Simulation summary

With r2SCAN, we obtain for orthorhombic AlTa₂O₆ in Cmmm (spin-paired calculation) a cell volume per atom of 11 Å3/atom.
With r2SCAN, we obtain for cubic RhAl₂ in Fd3̄m a computed bandgap of 0.0 eV.
With r2SCAN+rVV10, we obtain for a (1 3 2)-oriented orthorhombic Cd₂ZnSe₃ surface in Imm2 an E_surf of 0.5 J/m².
Calculations on rhombohedral MnZrO₃ in R3̄ with r2SCAN+U yield a mass per unit volume of 5.23 g/cm3 and an E_compound − E_competing phases of 40 meV per atom.
With r2SCAN, we obtain for trigonal Fe₃Al₂Ge in P3̄m1 a weighted surface energy γ̄ (Wulff shape) of 1.46 J/m², a proportion of the equilibrium particle surface occupied by the dominant facet type of 50 %, a particle flatness (Wulff model) of 1, a particle elongation (Gibbs–Wulff construction) of 1.15, an ECS sphericity of 0.95 and an E_f of a 5 nm nanoparticle of 0.077 eV per atom.
With r2SCAN, we obtain for Ta in dilute solid solution in hexagonal Ti₃₅Ta in P6̄m2 an enthalpy of solution of the dopant of 0.34 eV, a dopant solution enthalpy ΔH_sol at the solid solubility limit of 0.34 eV, a solute misfit volume ΔV of 1.0 Å^3 and a dopant–vacancy binding energy of 0.06 eV.
Calculations on tetragonal Sc₂TiN₃ in I4/mmm with r2SCAN yield a particle elongation (Gibbs–Wulff construction) of 1, a particle flatness (Wulff model) of 1.02, a weighted surface energy γ̄ (Wulff shape) of 1.307 J/m², an E_f of a 5 nm nanoparticle of -1.953 eV per atom and an ECS sphericity of 0.81.
Calculations on orthorhombic MgTeO₃ in Pnma with r2SCAN+U yield a computed bandgap of 3.9 eV.
Calculations on the (010) surface of KAg2Te2 in P21/m with r2SCAN+rVV10 yield an electron work function of 4.5 eV.
Calculations on triclinic Cu₈Ti₁₅SbO₄₀ in P1 with HSE06 yield an E_f of -2.4 eV per atom.
With r2SCAN, we obtain for monoclinic Cu₂CdGeTe₂Se₂ in C2 an energy cost of the most favourable interchange of two atoms of different species of 0.26 eV.
With r2SCAN, we obtain for triclinic Hf₃SnO₈ in P1̄ a mass per unit volume of 9.31 g/cm3, an E_compound − E_competing phases of 41 meV per atom and an energy of cohesion of 7.03 eV per atom.
Calculations on reidite (ZrSiO₄) in I4₁/a with HSE06 yield a computed bandgap of 6.0 eV. Experiment gives ZrSiO4 (I41/amd) a band gap of 7.1 eV (estimate from synchrotron-excited luminescence spectra).
Calculations on monoclinic Sr₂VN₃ in C2/c with r2SCAN yield a mass per unit volume of 4.62 g/cm3, an E_compound − E_competing phases of -205 meV per atom and an energy of cohesion of 5.12 eV per atom.
With r2SCAN+rVV10, we obtain for rhombohedral Bi₈Se₃ in R3̄m a shear modulus μ of 19 GPa and a Young modulus of 50 GPa.
With r2SCAN+rVV10, we obtain for Zn2SnS4 in I-42m an E_f of -0.7 eV per atom.
Calculations on rhombohedral Sr₂PtZn in R3m with r2SCAN+rVV10 yield an energy of exfoliation of 41.6 meV Å⁻² and an exfoliation energy without dispersion correction of 33.77 meV Å⁻².
Calculations on a (123̄2)-oriented rhombohedral Ce₂Co₁₅Ga₂ surface in R3̄m with r2SCAN yield an E_surf of 2.0 J/m².
With r2SCAN, we obtain for trigonal Ti₃Cu₄Al₂ in P3̄m1 (spin-paired calculation) an E_f of -0.3 eV per atom.
With r2SCANh, we obtain for triclinic Zn₁₂TiSi₅O₂₄ in P1 a computed smallest direct band-gap energy E_g,dir of 4.50 eV, a mass per unit volume of 4.27 g/cm3 and an E_compound − E_competing phases of 10 meV per atom.
Calculations on a (1 0 1)-oriented tetragonal Sc₅Si₄ surface in P4₁2₁2 with r2SCAN yield an E_surf of 1.5 J/m².
Calculations on a (1 1 1̄)-oriented monoclinic ZrMoO₄ surface in P2/c with r2SCAN+rVV10 yield an electron work function of 4.2 eV.
Calculations on trigonal Mg₇Ag₂ in P3̄m1 with r2SCAN yield a mass per unit volume of 3.53 g/cm3, an E_compound − E_competing phases of 41 meV per atom, an energy of cohesion of 2.05 eV per atom and a density of states at the Fermi energy of 0.29 per eV per atom.
Calculations on tetragonal Hg₂GeSe₄ in I4̄ with r2SCAN+rVV10 (remark: with most of the surface rearranged) yield a particle elongation (Gibbs–Wulff construction) of 1, a particle flatness (Wulff model) of 1.24, a proportion of the equilibrium particle surface occupied by the dominant facet type of 19 %, a weighted surface energy γ̄ (Wulff shape) of 0.48 J/m², an E_f of a 5 nm nanoparticle of -0.188 eV per atom and an ECS sphericity of 0.95.
Calculations on the (103) surface of Sc3As2Se in Immm with PBEsol yield an electron work function of 3.6 eV.
Calculations on monoclinic YMg₃₂Rh₃₁Si₃₂ in Cm with PBEsol yield a computed bandgap of 0.0 eV.
Calculations on Bi4HfSi5O18 in Pm (no spin) with r2SCANh yield a cell volume per atom of 14 Å3/atom.
With r2SCAN, we obtain for orthorhombic La₃Cu₃In in Cmcm a cell volume per atom of 24 Å3/atom.
Calculations on Ce2Pd2Pb in P4/mbm with r2SCAN yield a cell volume per atom of 24 Å3/atom. In experiments on it, the volume is 24.20 Å³/atom (diffraction).
With r2SCAN+rVV10, we obtain for orthorhombic Nb₄SiTe₄ in Pbam a net spin moment of 0.0 μB/atom.
With r2SCAN, we obtain for tetragonal Li₂CdTiO₄ in I4̄m2 a mass per unit volume of 4.57 g/cm3, an E_compound − E_competing phases of 138 meV per atom and an energy of cohesion of 4.86 eV per atom.
Calculations on orthorhombic Ca₂Cl₃F in Ibam with r2SCAN+rVV10 yield a mass per unit volume of 2.72 g/cm3, an E_compound − E_competing phases of 60 meV per atom and an energy of cohesion of 4.67 eV per atom.